Calculated properties

formula	space group	system	expt.	functional	remark	mean atomic volume [Å^3/atom]
TaSiGe$_{2}$	P$\bar{4}$m2, #115	-	-	rVV10	-	24.5
NiO	Fm-3m	-	volume = 9.08 Å³/atom (diffraction)	GGA-PBE	not the ground state	9.4
ZrSeTe	P3m1	at 2 GPa	-	PBE+rVV10L	-	26.2
ordered Hf$_{0.5}$Ti$_{0.5}$O$_{2}$	Pmc2$_{1}$, #26	+0.75% biaxial strain in the (100) plane	-	GGA-PBEsol	-	18.5
ordered Hg$_{0.5}$Zn$_{0.5}$S	P6$_{3}$mc, #186	-	-	MACE-MPA-0+D3(BJ) (machine-learned potential)	-	22.5
pyrite-type HInO$_{2}$	-	-	HInO2 (Pmn21): volume = 9.80 Å³/atom (diffraction)	GGA-PBEsol	-	9.4
R8 Si	R-3	-	Si (Fd-3m): volume = 20.02 Å³/atom (diffraction)	Tersoff (force field)	-	18.2
AuInSeTe	R3m, #160	+0.8% uniaxial strain along [0001]	-	MACE-MPA-0 (machine-learned potential)	-	33.1
TiTaRuCo$_{5}$	Pmm2, #25	+1% biaxial strain in the (100) plane	-	GGA-PBEsol	-	11.8
WNbAl$_{10}$	P312, #149	-	-	PET-OMat-S (machine-learned potential)	-	15.8
Ni$_{2}$Fe$_{3}$	Immm, #71	-	-	GGA-PBE	-	11.4
LiNbCl6	R-3	-1.6% uniaxial strain along [0001]	-	GGA-PBEsol	-	22.7
Fe$_{3}$CoB$_{4}$	Pm, #6	-1% uniaxial strain along [001]	-	GGA-PBEsol	-	7.7
dhcp aluminum	-	-	Al (Fm-3m): volume = 16.60 Å³/atom (diffraction)	GGA-PBEsol	-	16.3
titanium	Fm$\bar{3}$m, #225	-	Ti (P63/mmc): volume = 17.64 Å³/atom (diffraction)	GFN1-xTB (tight binding)	-	18.3
cubic silver tantalate	-	-	AgTaO3 (R3c): volume = 12.10 Å³/atom (diffraction)	MACE-MPA-0+D3(BJ) (machine-learned potential)	-	12.7
TiHf$_{2}$NbO$_{8}$	Cmm2, #35	-	-	optB88-vdW	-	12.0
BaLu$_{2}$MnF$_{10}$	I4/mmm, #139	-	-	PBE+U	-	13.2
Ga$_{3}$SeS$_{2}$	C2/m, #12	-	-	PBE+D3(BJ)	-	22.6
Cu$_{6}$ZnBi	Pmm2, #25	+2% biaxial strain in the (010) plane	-	SevenNet-l3i5 (machine-learned potential)	-	14.6
InAlSb2	P3m1	-	-	PET-OMat-S (machine-learned potential)	-	33.3
fluorite PrO2	Fm-3m	at 4 GPa	PrO2 (Fm-3m) at ambient pressure: volume = 13.08 Å³/atom (diffraction)	PET-OMat-S (machine-learned potential)	-	15.1
GaAl$_{6}$PAs$_{6}$	Imm2, #44	-	-	GGA-PBE	-	23.2
TiWO$_{5}$	Pmn2$_{1}$, #31	-1.2% biaxial strain in the (001) plane	-	GGA-PBE	-	13.4